Computed values

- Co<sub>7</sub>Ge<sub>4</sub> (P-6m2), +0.5% biaxial strain in the (0001) plane: DFT-LDA strain normal to the (0001) plane -0.385 %
- ZrNbO4 (C2/m): DFT (PBEsol) mean distance from the Nb site to its 6 nearest neighbours 2.060 Å
- K2CuBiBr6 (Fm-3m), at 1 GPa: RPBE (remark: without LO-TO splitting) highest zone-center phonon 181 cm⁻¹
- Mo<sub>3</sub>Al (Fm-3m): EAM (force field) (remark: without LO-TO splitting) highest zone-center phonon 270 cm⁻¹
- InGa<sub>2</sub>PBi<sub>2</sub> (I-4m2), +1.5% biaxial strain in the (001) plane: DFT-LDA density of states within about 0.2 eV of the Fermi level 0.154 states/eV per atom
- GaAlO<sub>3</sub> (R-3): PBEsol+D3(BJ) (remark: doubtful: it includes the strain energy of another functional's geometry) energy relative to the R32 order -4.634 meV/atom
- Hf<sub>4</sub>NbN<sub>5</sub> (R-3m): DFT (PBEsol) formation energy -1.8 eV per atom
- Na3VO4 (I-42m), +0.8% biaxial strain in the (001) plane: r2SCAN0 computed band gap 6.6 eV
- LiScAuSn (F-43m): DFT (r2SCAN) density 8.254 g/cm³, mean distance to the nearest neighbour 2.885 Å, lattice constant a 6.663 Å, mean distance from the Sc site to its 8 nearest neighbours 2.885 Å
- Sn<sub>2</sub>Cu (Fm-3m): PBE+D3(BJ) lowest optical phonon at the zone centre (negative if imaginary) 118.3 cm⁻¹
- WS<sub>2</sub> (P6<sub>3</sub>/mmc): r2SCAN+D3(BJ) volume 18 Å³ per atom; vs measured: volume = 17.68 Å³/atom (diffraction)
- TiSi<sub>5</sub>N<sub>8</sub> (I-4): GFN1-xTB (tight binding) (remark: doubtful) hole mass (harmonic mean over directions) 2.778 m_e
- CaMg<sub>4</sub>Y (F-43m): MACE-MPA-0 (machine-learned potential) shear modulus (Hill average) 23.61 GPa, Young's modulus (Hill average) 57.94 GPa, elastic constant C11 62.61 GPa, elastic constant C12 21.75 GPa, elastic constant C44 26.01 GPa
- Ba2TaOsO6 (P4/mmm): DFT (r2SCAN) density 9.133 g/cm³, mean distance to the nearest neighbour 2.163 Å, lattice constant a 4.081 Å, lattice constant c 8.097 Å, mean distance from the Os site to its 6 nearest neighbours 2.056 Å
- Al2NCl, sheet: HSE06@PBE computed band gap 3.4 eV
- Zr<sub>2</sub>NiZnAl<sub>2</sub> (C2/m), -2% biaxial strain in the (001) plane: DFT (PBEsol) lattice constant a 9.699 Å, lattice constant b 3.732 Å, lattice constant c 5.345 Å, density 6.190 g/cm³, mean distance to the nearest neighbour 2.531 Å, shortest distance from Zr to its first shell of neighbours 2.763 Å